## MnFe<sub>2</sub>Co<sub>3</sub>Ni<sub>4</sub> (space group Pmm2, No. 25)
DFT-r2SCAN results
magnetization M: 1.80 μ_B/atom

## GdNi<sub>4</sub>Si (space group Cmmm, No. 65)
PBEsol+SOC results
magnetization M: 1.17 μ_B/atom
experimental value: saturation moment per atom 1.2 μB (powder, 5 K, magnetisation in 50 kOe)

## CoFCl (space group P2<sub>1</sub>/m, No. 11)
DFT (LDA) results
magnetization M: 1.00 μ_B/atom

## IrCo<sub>2</sub>Ga (space group F-43m, No. 216), (110)-oriented surface, film thickness 4.1 Å
HSE12s results
magnetization M: 1.18 μ_B/atom

## Eu<sub>2</sub>CoRu<sub>3</sub>Si<sub>4</sub> (space group C222, No. 21)
DFT-r2SCAN results
magnetization M: 1.38 μ_B/atom

## Co<sub>12</sub>CuPd<sub>3</sub> (space group P-6m2, No. 187)
DFT-r2SCAN results
magnetization M: 1.41 μ_B/atom

## CaCu<sub>3</sub>SiGe<sub>3</sub>O<sub>12</sub> (space group R-3, No. 148)
B3LYP results
magnetization M: 0.15 μ_B/atom

## Fr2MoOCl5 (space group I4mm)
DFT-HSE06 results
magnetization M: 0.11 μ_B/atom

## BaVRuO<sub>6</sub> (space group P312, No. 149)
DFT-HSE06 results
remark: not the ground state
magnetization M: 0.33 μ_B/atom

## CmAs (space group Fm-3m)
DFT-r2SCAN results
magnetization M: 3.50 μ_B/atom

## Fe<sub>12</sub>SiGe<sub>3</sub> (space group Pm-3m, No. 221)
MS2 results
remark: doubtful: the cells may be in different spin or electronic states, so their differences needn't come from the stated change
magnetization M: 1.26 μ_B/atom

## MnNi<sub>5</sub> (space group P-62m, No. 189)
DFT-PBEsol results
magnetization M: 0.97 μ_B/atom

## Mn2Te3 (space group P63/mcm), (10-11) surface, 6.1 Å film
DFT-PBEsol results
magnetization M: 1.33 μ_B/atom

## Cr<sub>4</sub>GeC<sub>2</sub>As (space group P-6m2, No. 187), (11-20)-oriented surface, film thickness 7.3 Å
DFT-PBEsol results
remark: doubtful
magnetization M: 0.30 μ_B/atom

## Co<sub>2</sub>Pd<sub>2</sub>Ni (space group R3m, No. 160), (11-20)-oriented surface, film thickness 7.8 Å
DFT-HSE06 results
remark: doubtful: the run may have ended in a false, metastable or unconverged electronic or spin state
magnetization M: 1.10 μ_B/atom

## IrCo<sub>3</sub>Ni<sub>2</sub> (space group P3m1, No. 156), (11-20)-oriented surface, film thickness 6.4 Å
HISS results
remark: doubtful: the run may have ended in a false, metastable or unconverged electronic or spin state
magnetization M: 1.39 μ_B/atom